Formula & Symmetry & System & Theory & Result & experiment \\
\hline
Ni6Ga4AlTl & I4/mmm & - & MACE-MPA-0 (machine-learned potential) & cell volume per atom 13.1 A^3/atom & - \\
sulvanite Cu3NbTe4 & P-43m & - & DFT-PBEsol & enthalpy of formation -0.25 eV atom⁻¹ & - \\
LaGe₅ & Immm & +2.25% biaxial strain in the (100) plane, other dimensions held & DFT-PBEsol & calculated band gap 0.00 eV & unstrained LaGe5 (Immm): band gap 0 eV (a metal, no gap) \\
Ca₂TeF₂ & I4/mmm & on the lattice of Sr2TeF2 & N12-SX & calculated minimum direct band gap 2.863 eV & - \\